Ruddlesden-Popper SrGd2Al2O7: theory against experiment

Young's modulus: calculated: DFT (r2SCAN) 286 GPa | expt.: 257.9 GPa (polycrystal, 95.5% dense, sound velocity)
Poisson's ratio: calculated: DFT (r2SCAN) 0.25 | expt.: 0.243 (polycrystal, sound velocity)
Lattice constant c: calculated: DFT-PBEsol 19.58 Å; PBE+U 19.91 Å | expt.: 19.78 Å (X-ray diffraction); 19.8 Å (Sr3Ti2O7 type, powder)